DFT results

Within PBE, indium oxide (Pnma) is found to have a volume of 12.7 Å3/atom. In the lab, In2O3 (R-3c) shows a volume of 12.61 Å³/atom (diffraction). Within PET-MAD-S 1.6 (machine-learned potential), InGaAl2Sb4 (Amm2) is found to have a volume of 30.7 Å3/atom. Ru2AlKO6 (Imm2) ((001) biaxial strain, ε = +0.5%) was studied in MACE-MPA-0 (machine-learned potential), where its volume equals 11.2 Å3/atom. Within PBE, Cu3TeS3Cl (R3m) ((10-10) biaxial strain, ε = -2.4%) is found to have a volume of 20.1 Å3/atom. Experiment gives unstrained Cu3TeS3Cl (R3m) a volume of 20.34 Å³/atom (293 K, diffraction). ZnCd3Te4 (Cmmm) was studied in PBEsol, where its volume equals 26.4 Å3/atom. Within PET-MAD-S 1.6 (machine-learned potential), AlGa2In2As5 (R3m) (uniaxial strain ε = -2% along [1-100]) is found to have a volume of 24.8 Å3/atom. Within PBEsol, AuCuAg (I4mm) is found to have a volume of 15.0 Å3/atom. Within GFN1-xTB (tight binding), Al2PAs (R3m) ((0001) biaxial strain, ε = +1%) is found to have a volume of 21.8 Å3/atom. ZrGeS3Se (P3m1) was studied in PBE+D3(BJ), where its volume equals 21.2 Å3/atom. ZrHfBa2O6 (P4/mmm) was studied in PBEsol, where its volume equals 14.5 Å3/atom. alpha-cristobalite SiO2 (P41212) was studied in PBE, where its volume equals 15.4 Å3/atom. As measured, it has a volume of 14.27 Å³/atom (296 K, diffraction). Zn2Fe4Cs2O7 (P42/mnm) was studied in PBE+U, where its volume equals 15.0 Å3/atom. BAlAs2 (Pmn21) was studied in PBEsol, where its volume equals 17.9 Å3/atom. Within PET-OMAD-S (machine-learned potential), ZnMg3Se4 (R-3m) (external pressure of 6 GPa) is found to have a volume of 18.3 Å3/atom. Hf2NS (P4/mmm) was studied in PET-OMAD-S (machine-learned potential), where its volume equals 14.1 Å3/atom. Within PBEsol, Ru2SrBaO6 (Amm2) ((001) biaxial strain, ε = -1.2%) is found to have a volume of 12.3 Å3/atom.